Formula	Symmetry	System	Method	Remark	top zone-centre optical mode [cm-1]	observed
Lu2PdAg	P4/mmm	-	DFT-r2SCAN	without LO-TO splitting	129	-
ZnHg2SeTe2	Imm2	-	PET-OMAD-S (machine-learned potential)	without LO-TO splitting	179	-
AlAgP2Se5S	P1	-	HSE06+D3	without LO-TO splitting	546	-
m-HfO2	-	+4.5% shear strain between [100] and [010]	DFT-PBEsol	without LO-TO splitting	770	unstrained HfO2 (P21/c): highest zone-centre phonon 773 cm⁻¹ (Raman scattering)
Ga2AgNaTe4	I-4	-	HSEsol	without LO-TO splitting	214	-
Al5Mn	P-62m	+1.5% biaxial strain in the (0001) plane	DFT-r2SCAN	without LO-TO splitting	414	-
Ti3N4	R-3m	-	PET-OMAD-S (machine-learned potential)	without LO-TO splitting	712	-
rock-salt SnTe	Fm-3m	-0.75% uniaxial strain along [001]	vdW-DF3-opt1	doubtful; without LO-TO splitting	15	unstrained SnTe (rock salt, Fm-3m): zone-centre TO phonon 3.2 meV (4 K)